{"formula": "Lu2O3", "sg": "P-3m1", "experiment": "Lu2O3 (Ia-3): band gap = 5.5 eV", "xc": "HSE06@PBE", "theoretical band gap [eV]": 6.09}
{"formula": "1T-SnSe2", "sg": "P-3m1", "experiment": "band gap = 1.31 eV (indirect absorption edge at 5-300 K)", "xc": "HSE06@PBE", "theoretical band gap [eV]": 0.92}
{"formula": "PdPtSbI", "sg": "P3m1", "case": "(11-20) surface plane, 6.3 Å thick", "xc": "DFT-PBEsol", "theoretical band gap [eV]": 0.00}
{"formula": "V2Cl", "sg": "C222", "case": "(001) surface plane, 5.7 Å thick", "xc": "r²SCAN+rVV10", "theoretical band gap [eV]": 0.00}
{"formula": "alpha-PbO2-type GeO2", "experiment": "GeO2 (rutile, P42/mnm): band gap = 4.68 eV (10 K, optical absorption)", "xc": "PBE0@PBE", "theoretical band gap [eV]": 3.87}
{"formula": "CsTlClI", "sg": "P4mm", "case": "(110) surface plane, 13.7 Å thick", "xc": "HSE06@PBE", "theoretical band gap [eV]": 3.69}
{"formula": "SiO2", "case": "(100) film, about 13 Å thick, with S for the outermost O", "xc": "HSE06@PBE", "theoretical band gap [eV]": 1.64}
{"formula": "FeCoSi2", "sg": "P21", "xc": "HSE03", "remark": "doubtful: so small a gap may close between the k-points", "theoretical band gap [eV]": 0.09}
{"formula": "rutile-type ZrO2", "sg": "P42/mnm", "case": "(100) surface plane, 9.7 Å thick", "experiment": "bulk ZrO2 (phase not stated): band gap = 5.8 eV", "xc": "DFT-HSE06", "theoretical band gap [eV]": 5.58}
{"formula": "cuprite-type Ag2O", "experiment": "band gap = 1.2 eV (approximate value)", "xc": "WC", "theoretical band gap [eV]": 0.00}
{"formula": "Al2PSb", "sg": "R3m", "xc": "GLLB-SC", "theoretical band gap [eV]": 1.22}
{"formula": "Au", "case": "(111) thin film, ~7 Å thick, outermost Au replaced by Pt", "xc": "MS2", "theoretical band gap [eV]": 0.00}
{"formula": "ordered Sn0.5Si0.5O2", "sg": "Cmmm", "case": "(010) surface plane, 9.7 Å thick", "xc": "DFT-PBEsol", "theoretical band gap [eV]": 1.31}
{"formula": "Li4SrN2", "sg": "I41/amd", "xc": "WC", "theoretical band gap [eV]": 0.93}
{"formula": "InGa3O6", "sg": "R3", "experiment": "(In0.25Ga0.75)2O3 (alloy): band gap = 4.55 eV (PLD film)", "xc": "HSE06@PBE", "theoretical band gap [eV]": 4.05}
{"formula": "Au2HgSiTe4", "sg": "I-42m", "xc": "DFT-HSE06", "theoretical band gap [eV]": 0.00}
{"formula": "ordered YSc0.5In0.5N2", "sg": "I-4m2", "case": "(100) surface plane, 4.8 Å thick", "xc": "DFT-PBE", "theoretical band gap [eV]": 1.01}
{"formula": "Mg6SiSnGe", "sg": "Imm2", "case": "(100) surface plane, 9.2 Å thick", "xc": "DFT-PBEsol", "theoretical band gap [eV]": 0.37}
{"formula": "wurtzite CdS", "sg": "P63mc", "case": "(10-10) surface, 3.6 Å film", "experiment": "bulk CdS (P63mc): band gap = 2.4 eV (bulk)", "xc": "HSE06@PBE", "theoretical band gap [eV]": 2.88}
{"formula": "ordered Ga0.2Al0.8As0.8Sb0.2", "sg": "R3m", "case": "(11-20) surface plane, 6.1 Å thick", "xc": "DFT-PBE", "remark": "doubtful: the gap is so narrow that the bands may be crossed or inverted", "theoretical band gap [eV]": 0.10}
{"formula": "half-Heusler ScAuSn", "xc": "DFT-HSE06", "theoretical band gap [eV]": 0.34}
{"formula": "3C-SiC", "sg": "F-43m", "case": "(110) surface plane, 6.2-Å-thick slab passivated with hydrogen", "experiment": "bulk SiC (β (cubic, 3C), F-43m): band gap = 2.3 eV", "xc": "DFT-PBE", "theoretical band gap [eV]": 2.46}
{"formula": "TaWC2", "sg": "Pmm2", "xc": "DFT-PBEsol", "theoretical band gap [eV]": 0.00}
{"formula": "SrMgO4", "sg": "P21/c", "xc": "HSE06@PBE", "theoretical band gap [eV]": 4.91}
{"formula": "MoAs", "case": "(001) film, about 10 Å thick, with Nb for the outermost Mo", "xc": "DFT-PBE", "theoretical band gap [eV]": 0.00}
{"formula": "YPtSb", "sg": "F-43m", "case": "(110) surface plane, 11.5 Å thick", "experiment": "bulk YPtSb (F-43m): band gap = 0.16 eV (high-temperature resistivity)", "xc": "DFT-HSE06", "remark": "doubtful: the step to a band edge, which was taken from another method's bands, may not hold here", "theoretical band gap [eV]": 0.00}
{"formula": "Ni2PClBr2", "sg": "Pmm2", "xc": "PBE+D3(BJ)", "theoretical band gap [eV]": 0.00}
{"formula": "ordered In0.5Ga0.5P0.5As0.5", "sg": "R3m", "case": "(11-20) surface plane, 6.2 Å thick", "xc": "DFT-r2SCAN", "theoretical band gap [eV]": 0.71}
{"formula": "In2AsP", "sg": "P3m1", "xc": "PBE+D3", "remark": "doubtful: the gap is so narrow that the bands may be crossed or inverted", "theoretical band gap [eV]": 0.03}
{"formula": "CsCl-type RuSi", "sg": "Pm-3m", "case": "(110) surface, 4.2 Å film", "experiment": "bulk RuSi (P213): band gap = 0.31 eV (activated resistivity)", "xc": "PW91", "theoretical band gap [eV]": 0.00}
{"formula": "alpha-cristobalite-like CO2", "case": "(100) surface plane, 8.1 Å thick", "xc": "DFT (LDA)", "theoretical band gap [eV]": 4.69}
{"formula": "WMoO4", "sg": "Cm", "xc": "HSEsol", "theoretical band gap [eV]": 1.42}